First-principles data

HLE16 gives Y4N2Te3 (space group C2/m) a conduction-band effective mass of 1.11 m0.

BLYP gives Mg_{Zn} (site 3 of 3) in SrCa2Zn9 (space group C2/m) (sublattice concentration 1/27) (remark: doubtful: it includes the strain energy of another functional's geometry) a substitutional energy of 0.26 eV.

HSE06 gives a (100) slab of YbNi2Ge2 (space group I4/mmm) (d_slab = 8.0 Å) a calculated band gap Eg of 0.00 eV. When bulk YbNi2Ge2 (I4/mmm) is measured, the band gap is 0 eV (a metal, no gap).

r2SCAN gives Bi_{Mn} in FrMnCl3 (space group P63/mmc) (sublattice concentration 1/6) a unit cell dimension a of 7.536 angstrom, a lattice parameter c of 6.155 angstrom, a ⟨dNN⟩ (dopant site, 6-fold coordination) of 2.799 angstrom and a per-atom volume change ΔV/V0 of 1.705 %.